{"formula": "NbWS3Se", "sg": "P3m1", "xc": "HSE06+D3(BJ)", "volume per atom [Å³/atom]": 17.9}
{"formula": "SiGeCl4", "sg": "Pmn21", "case": "+3% biaxial strain in the (100) plane, other dimensions held", "xc": "LDA", "remark": "without LO-TO splitting", "highest phonon wavenumber at q = 0 (without LO–TO splitting) [cm⁻¹]": 605}
{"formula": "hexagonal MoTe2", "xc": "DD-r2SCANH", "theoretical smallest direct gap [eV]": 1.342, "experiment": "smallest direct gap = 1.06 eV (roughly, as the A exciton's energy, at an unstated temperature, by spectroscopic ellipsometry, on exfoliated multilayer flakes)"}
{"formula": "BaB2PbO6", "sg": "R-3", "case": "+3% biaxial strain in the (10-10) plane, other dimensions held", "xc": "GGA-PBEsol", "theoretical smallest direct gap [eV]": 2.188}
{"formula": "FePb2", "sg": "No. 136", "xc": "HSE", "remark": "not the ground state; without LO-TO splitting", "highest phonon wavenumber at q = 0 (without LO–TO splitting) [cm⁻¹]": 214}
{"formula": "Ba2Tl2O5", "sg": "Ima2", "case": "-2.4% biaxial strain in the (001) plane", "xc": "HSE", "volume per atom [Å³/atom]": 17.6, "experiment": "unstrained Ba2Tl2O5 (Pnma): volume = 18.17 Å³/atom (diffraction)"}
{"formula": "Cu3Al3SiSe8", "sg": "No. 81", "xc": "WC", "remark": "doubtful: it includes the strain energy of another functional's geometry", "formation energy per atom [eV/atom]": -0.56}
{"formula": "NbTi2C2N", "sg": "No. 156", "xc": "r²SCAN", "volume per atom [Å³/atom]": 10.3}
{"formula": "Pb3SeTe2", "sg": "P-3m1", "xc": "PBE0", "volume per atom [Å³/atom]": 32.7}
{"formula": "layered perovskite NaLaTiO4", "xc": "N12", "volume per atom [Å³/atom]": 13.1}
{"formula": "LaMoN3", "sg": "Pmc21", "case": "+1.6% uniaxial strain along [010]", "xc": "r²SCAN", "longest Mo bond length in the first coordination shell [angstrom]": 1.998}
{"formula": "Ti2MoNbRu4", "sg": "No. 123", "xc": "GGA-PBEsol", "formation energy per atom [eV/atom]": -0.31}
{"formula": "SiS2", "sg": "No. 58", "xc": "r²SCAN", "volume per atom [Å³/atom]": 17.2, "experiment": "SiS2 (I-42d): volume = 21.34 Å³/atom (diffraction)"}
{"formula": "Y2O2Te", "sg": "No. 164", "xc": "GGA-PBEsol", "theoretical VBM–CBM gap [eV]": 0.58}
{"formula": "ordered CsMg0.5Zn0.5As0.75P0.25", "sg": "No. 42", "xc": "GGA-PBEsol", "theoretical smallest direct gap [eV]": 0.600}
{"formula": "YNiGa", "sg": "No. 187", "xc": "MACE-MPA-0 (machine-learned potential)", "wavenumber of the lowest-lying optical phonon at the Brillouin zone centre (negative if imaginary) [cm⁻¹]": 131.8}